{"compound": "TaNb5N6", "space_group": "Pmm2", "method": "MACE-MPA-0 (machine-learned potential)", "formation energy [eV per atom]": -1.09}
{"compound": "RuNi2Si6(10-10) slab", "space_group": "P-3m1", "system": "d_slab = 10.0 Å", "method": "PET-OMat-S (machine-learned potential)", "surface energy [J/m²]": 1.31}
{"compound": "Hf3ZrO8", "space_group": "P1", "system": "neutral Hf vacancy (site 1 of 3), 24-atom cell", "method": "PBE", "remark": "doubtful", "net spin moment of the cell [μB]": 4, "largest spin moment on one atom [μB]": 0.725}
{"compound": "Ga3Te2Se", "space_group": "C2/m", "system": "Cd substituting for Ga (next to 1 Ga, 2 Se and 1 Te), 1 in 18", "method": "MACE-MPA-0+D3(BJ) (machine-learned potential)", "substitution energy [eV]": 0.21}
{"compound": "Ti2CN", "space_group": "P-3m1", "system": "(10-10) surface, 7.8 Å film", "method": "r2SCAN", "work function [eV]": 2.92}
{"compound": "1T-CrTe2", "space_group": "P-3m1", "system": "free-standing 2D crystal, 1-layer", "method": "rVV10", "work function [eV]": 5.31}
{"compound": "Co3Pt2Ni3", "space_group": "P4mm", "system": "Zn incorporated on the Co sublattice (next to 4 Co, 4 Ni and 4 Pt), doped with 8.33% zinc", "method": "PBEsol", "density of states within about 0.4 eV of the Fermi level [states/eV per atom]": 1.214, "spin polarisation near the Fermi level [%]": -49.46, "net spin moment of the cell [μB]": 29.17, "largest spin moment on one atom [μB]": 1.791}
{"compound": "Ge7C(11-20) slab", "space_group": "P3m1", "system": "d_slab = 3.8 Å", "method": "PET-OMat-S (machine-learned potential)", "surface energy [J/m²]": 0.48}
{"compound": "ordered Mg0.75Zn0.25O", "space_group": "R-3m", "system": "neutral Zn vacancy, 32-atom supercell", "method": "HSE06+D3(BJ)", "computed widest gap near the Fermi level [eV]": 5.065, "computed gap between filled and empty levels [eV]": 0.000, "net spin moment of the cell [μB]": 2, "largest spin moment on one atom [μB]": 0.244}
{"compound": "ordered Si2.5Ge0.5C", "space_group": "P-42m", "method": "PET-OMAD-S (machine-learned potential)", "elastic Debye temperature [K]": 611.7}
{"compound": "ordered Hf1.5Ti0.5SiC3", "space_group": "P31m", "system": "B incorporated on the Si sublattice, site fraction 1/6", "method": "optB88-vdW", "computed gap between filled and empty levels [eV]": 0.000}
{"compound": "Ge4Si3", "space_group": "R3m", "system": "neutral Ge vacancy (site 6 of 8), Ge-rich limit, 42-atom supercell", "method": "SevenNet-0 (machine-learned potential)", "formation energy [eV]": 1.35}
{"compound": "RhSn", "space_group": "P213", "system": "(001) surface, 5.1 Å film", "method": "PBEsol", "surface energy [J/m²]": 1.20}
{"compound": "YNi2B2C(100) slab", "space_group": "I4/mmm", "system": "d_slab = 7.0 Å", "method": "PBEsol", "density of states within about 0.2 eV of the Fermi level [states/eV per atom]": 0.485}
{"compound": "ordered BiOI0.5Br0.5", "space_group": "Pmn2_1", "method": "r2SCAN", "density [g/cm³]": 7.425, "mean distance to the nearest neighbour [Å]": 2.496, "lattice constant a [Å]": 3.970, "lattice constant b [Å]": 7.637, "lattice constant c [Å]": 9.689, "mean distance from Br to its 3 nearest neighbours [Å]": 3.224}
{"compound": "In2Y3Al3N8", "space_group": "Pm", "method": "HSE06@PBE", "computed band gap [eV]": 2.02}
{"compound": "ordered In0.5Ga0.5Se", "space_group": "R3m", "system": "free-standing 2D crystal, 1-layer", "method": "PBE0@PBE", "remark": "doubtful", "ionization energy [eV]": 6.68}
{"compound": "In3Al2GaS3Se3", "system": "free-standing 2D crystal", "method": "PBE0@PBE", "remark": "doubtful", "ionization energy [eV]": 6.53}
{"compound": "BN", "space_group": "P-6m2", "system": "sheet, 1 layer", "method": "PBE0@PBE", "computed band gap [eV]": 6.33, "measured": "BN (P-6m2): optical gap 6.1 eV (film, 1 layer, 10 K, deep-UV reflectance and photoluminescence)"}
{"compound": "zincblende GaSb(110) slab", "system": "d_slab = 4.3 Å", "method": "PBEsol", "surface energy [J/m²]": 0.47}
{"compound": "Mo2N(11-20) slab", "space_group": "R-3m", "system": "d_slab = 4.4 Å", "method": "PBE", "density of states within about 0.2 eV of the Fermi level [states/eV per atom]": 0.790}
{"compound": "Hf4S5ClSe2", "space_group": "Cm", "system": "dopants close together", "method": "r2SCAN", "remark": "doubtful: it includes the strain energy of another functional's geometry", "interaction energy of the pair (negative for attraction) [eV]": 0.002}
{"compound": "CaMg3F8", "space_group": "Pm-3m", "method": "r2SCAN", "remark": "doubtful: the cell and its end members may not have kept one structure", "energy of mixing from CaF2 and MgF2 in the Fm-3m structure [meV/atom]": 46.15}
{"compound": "BaSrTiSnO6", "space_group": "I-4", "system": "(100) surface, 8.5 Å film", "method": "rigid-ion Morse (force field)", "remark": "doubtful", "surface energy [J/m²]": 1.74}
{"compound": "BP", "space_group": "P63/mmc", "system": "sheet, 3 layers", "method": "LDA", "electron affinity [eV]": 5.29}
{"compound": "MoVTe4", "space_group": "P-6m2", "system": "neutral vanadium vacancy, vs. pure elements, 24 atoms/cell", "method": "MACE-MPA-0 (machine-learned potential)", "remark": "doubtful: it includes the strain energy of another functional's geometry", "formation energy [eV]": 1.77}
{"compound": "MgLaGa", "space_group": "P31m", "method": "r2SCAN+rVV10", "density of states within about 0.4 eV of the Fermi level [states/eV per atom]": 0.423}
{"compound": "CdZn5S2O4", "space_group": "P3m1", "method": "SevenNet-0 (machine-learned potential)", "volume [Å³ per atom]": 15.6}
{"compound": "Ga3AlSb4", "space_group": "P3m1", "system": "(11-20) surface, 10.8 Å film", "method": "PET-OMAD-S (machine-learned potential)", "surface energy [J/m²]": 0.50}
{"compound": "Sc3CuS3Se2", "space_group": "P-62m", "method": "MACE-MPA-0 (machine-learned potential)", "bulk modulus [GPa]": 43}
{"compound": "ScTaC2(11-20) slab", "space_group": "R-3m", "system": "d_slab = 6.3 Å", "method": "PBEsol", "remark": "doubtful", "density of states within about 0.2 eV of the Fermi level [states/eV per atom]": 0.200}
{"compound": "InAlSe3", "space_group": "R3c", "method": "PBE", "remark": "doubtful: the gap is so narrow that the bands may be inverted", "electron effective mass [electron masses]": 0.05}